Calculations on rhombohedral tungsten diboride in No. 166 with r2SCAN meta-GGA yield a cell volume per atom of 9.5 A^3/atom. Experimentally, WB2 (P6/mmm) has a volume of 8.03 Å³/atom (diffraction).

With HSE06 hybrid DFT, we obtain for chalcopyrite magnesium silicon arsenide a cell volume per atom of 23.4 A^3/atom.

Calculations on hexagonal ZrPdGa in No. 194 with mBEEF yield a cell volume per atom of 16.7 A^3/atom.

Calculations on TiNbMoCu in Pmmm (2 + 2 superlattice) with r2SCAN meta-GGA yield a cell volume per atom of 15.5 A^3/atom.

Calculations on cubic LiCu₄In in No. 216 with PET-MAD-S 1.6 (machine-learned potential) yield a cell volume per atom of 13.8 A^3/atom.

With EAM (force field), we obtain for L11 PtAg in No. 166 a cell volume per atom of 15.3 A^3/atom.

Calculations on Ir2Rh4Al3Ga3 in Pmmm (1 + 1 superlattice) with HSE12s yield a cell volume per atom of 13.2 A^3/atom.

With r2SCAN meta-GGA, we obtain for cubic La₂MgPb in No. 225 a cell volume per atom of 31.5 A^3/atom.